DFT results

PBEsol run on F6 Ga1 In1 Mn1 in P312, neutral interstitial F (Fᵢ), 27 atoms per supercell finished: calculated width of the largest electronic gap close to EF = 2.261 eV, calculated energy gap between occupied and unoccupied states = 0.000 eV
HSE06 run on Cd1 Cr2 O6 Sn1 in R3, substitutional In impurity at the Cd site (InCd), 1/4 substitution (remark: doubtful: the moment doesn't fit the electron count, so bands are partly filled on this k-mesh) finished: calculated width of the largest electronic gap close to EF = 3.163 eV, calculated energy gap between occupied and unoccupied states = 0.000 eV, total spin moment ms of the cell = 24.75 Bohr magnetons, largest single-site spin moment (m_max) = 3.015 Bohr magnetons
M08-SO run on Ga1 In7 Se5 Te3 in P3m1 finished: calculated width of the largest electronic gap close to EF = 1.926 eV, calculated energy gap between occupied and unoccupied states = 1.926 eV
SOGGA11 run on In2 O5 Sn1 in Cmcm, substitutional Ge impurity at the In site (GeIn), 1/8 substitution finished: calculated width of the largest electronic gap close to EF = 2.060 eV, calculated energy gap between occupied and unoccupied states = 0.000 eV
r2SCAN+D3(BJ) run on Ge1 Se2 in I4̄2d, substitutional Si impurity at the Ge site (SiGe), 1/16 substitution finished: calculated width of the largest electronic gap close to EF = 1.847 eV, calculated energy gap between occupied and unoccupied states = 1.847 eV [lab value: undoped Ge1 Se2 (amorphous): optical gap 2.2 eV (optical absorption)]
HSE06@PBE run on defect chalcopyrite HgGa₂S₄ in I4̄, neutral interstitial S (Sᵢ), 35 atoms per supercell finished: calculated width of the largest electronic gap close to EF = 1.920 eV, calculated energy gap between occupied and unoccupied states = 1.920 eV [lab value: undoped HgGa2S4 (I-4): band gap 2.84 eV (single crystal, photoelectric measurements)]
r2SCAN+rVV10 run on Cd1 In2 O4 in I4₁/amd, substitutional Cr impurity at the Cd site (CrCd), 1/4 substitution (remark: doubtful: the moment doesn't fit the electron count, so bands are partly filled on this k-mesh) finished: calculated width of the largest electronic gap close to EF = 1.105 eV, calculated energy gap between occupied and unoccupied states = 0.000 eV
PBEsol0 run on K2MgC2O6 in R-3m, neutral O vacancy, 44-atom cell finished: calculated width of the largest electronic gap close to EF = 5.285 eV, calculated energy gap between occupied and unoccupied states = 5.285 eV
HSE06 run on In1 La1 O3 in P6₃/mmc, substitutional Ba impurity at the La site (BaLa), 1/6 substitution (remark: doubtful: the k-mesh, or the interpolation on it, may be too coarse) finished: calculated width of the largest electronic gap close to EF = 3.428 eV, calculated energy gap between occupied and unoccupied states = 0.000 eV
HSE06 run on Sr2PtH4 in I4/mmm finished: calculated width of the largest electronic gap close to EF = 1.383 eV, calculated energy gap between occupied and unoccupied states = 1.383 eV
PBEsol run on Mg2AgInS4 in I-42m, Ga substituting for Mg, 1 in 10 (remark: doubtful: the moment doesn't fit the electron count, so bands are partly filled on this k-mesh) finished: calculated width of the largest electronic gap close to EF = 1.373 eV, calculated energy gap between occupied and unoccupied states = 0.000 eV
PBEsol run on Bi5 S3 Sb1 Te6, neutral S vacancy (VS) (site 1 of 3) in a sheet, 30 atoms per supercell finished: calculated width of the largest electronic gap close to EF = 0.485 eV, calculated energy gap between occupied and unoccupied states = 0.485 eV
DD-r2SCANH run on At2 F1 La1 in R3m finished: calculated width of the largest electronic gap close to EF = 3.756 eV, calculated energy gap between occupied and unoccupied states = 3.756 eV
HSE06 run on BaSrBiAt in R3m, K substituting for Sr, 1 in 7 finished: calculated width of the largest electronic gap close to EF = 1.037 eV, total spin moment ms of the cell = 1 Bohr magnetons, largest single-site spin moment (m_max) = 0.102 Bohr magnetons
HSE06 run on CdHgSTe in I212121, Al substituting for Hg, 1 in 8 finished: calculated width of the largest electronic gap close to EF = 0.649 eV, calculated energy gap between occupied and unoccupied states = 0.000 eV
PBEsol0 run on Ga7 In1 S4 Se4 in Pm, neutral Se vacancy (VSe) (site 2 of 4), 32 atoms per supercell finished: calculated width of the largest electronic gap close to EF = 1.472 eV, calculated energy gap between occupied and unoccupied states = 1.472 eV
DD-PBE0 run on Ge2Bi2S2Te3 in R3m finished: calculated width of the largest electronic gap close to EF = 0.587 eV, calculated energy gap between occupied and unoccupied states = 0.587 eV
r2SCAN+rVV10 run on Ag1 Cu2 P1 S4 in Pmn2₁, substitutional Pd impurity at the Cu site (PdCu), 1/8 substitution finished: calculated width of the largest electronic gap close to EF = 1.071 eV, calculated energy gap between occupied and unoccupied states = 0.000 eV
HSE06 run on B2 Cr1 Ga1 O6 in R3̄, substitutional Si impurity at the B site (SiB), 1/8 substitution (remark: doubtful) finished: calculated width of the largest electronic gap close to EF = 1.920 eV
revPBE0 run on Lu1 O3 Y1 in Cm finished: calculated width of the largest electronic gap close to EF = 6.491 eV, calculated energy gap between occupied and unoccupied states = 6.491 eV
TASK run on As2 Cs3 Na3 in R3̄m, substitutional Si impurity at the As site (SiAs), 1/8 substitution finished: calculated width of the largest electronic gap close to EF = 0.991 eV
AM05 run on InGaAl2N4 in P-42c, O substituting for N, 1 in 16 finished: calculated width of the largest electronic gap close to EF = 1.799 eV, calculated energy gap between occupied and unoccupied states = 0.000 eV
GW (G₀W₀@r2SCAN) run on Ge4 Si5 Sn1 in Cm, substitutional C impurity at the Sn site (CSn), 1/5 substitution finished: calculated width of the largest electronic gap close to EF = 0.854 eV, calculated energy gap between occupied and unoccupied states = 0.854 eV
r2SCAN+rVV10 run on B2 Cu1 O5 Ra1 in C2, substitutional Cr impurity at the Cu site (CrCu), 1/6 substitution finished: calculated width of the largest electronic gap close to EF = 1.623 eV, calculated energy gap between occupied and unoccupied states = 0.201 eV
HSEsol run on layered LiNbO₂, substitutional In impurity at the Nb site (InNb), 1/8 substitution finished: calculated width of the largest electronic gap close to EF = 1.374 eV, calculated energy gap between occupied and unoccupied states = 0.121 eV
r2SCAN+D4 run on β-As₂Te₃, substitutional P impurity at the As site (PAs), 1/14 substitution finished: calculated width of the largest electronic gap close to EF = 0.341 eV, calculated energy gap between occupied and unoccupied states = 0.341 eV [lab value: undoped As2Te3 (amorphous): optical gap 0.83 eV (298 K, from (αħω)^1/2 extrapolation)]
GW (G₀W₀@r2SCAN) run on Rb2Ti6O13 in C2/m finished: calculated width of the largest electronic gap close to EF = 4.652 eV, calculated energy gap between occupied and unoccupied states = 4.652 eV
r2SCAN run on La2 Po1 S2 in P3̄m1, substitutional Bi impurity at the Po site (BiPo), dopant: Bi, 16.7% finished: calculated width of the largest electronic gap close to EF = 1.310 eV, calculated energy gap between occupied and unoccupied states = 0.000 eV
r2SCAN run on As2 Ga5 P3 in Imm2 finished: calculated width of the largest electronic gap close to EF = 1.641 eV, calculated energy gap between occupied and unoccupied states = 1.641 eV [lab value: GaAs0.4P0.6 (alloy, F-43m): band gap 2.1 eV (300 K)]
DD-r2SCANH run on S5 Se1 Sr6 in C2/m, substitutional Ba impurity at the Sr site (BaSr) (site 1 of 2), 1/24 substitution finished: calculated width of the largest electronic gap close to EF = 4.231 eV, calculated energy gap between occupied and unoccupied states = 4.231 eV
LAK run on Al1 N2 Sc1 in C2/m, substitutional Ge impurity at the Al site (GeAl) (site 3 of 3), 1/8 substitution finished: calculated width of the largest electronic gap close to EF = 1.510 eV, calculated energy gap between occupied and unoccupied states = 0.000 eV
PBE0-1/3 run on B5 In2 N7 in Cm, substitutional Si impurity at the B site (SiB) (site 4 of 5), 1/15 substitution finished: calculated width of the largest electronic gap close to EF = 1.612 eV, calculated energy gap between occupied and unoccupied states = 1.612 eV, largest single-site spin moment (m_max) = 0.115 Bohr magnetons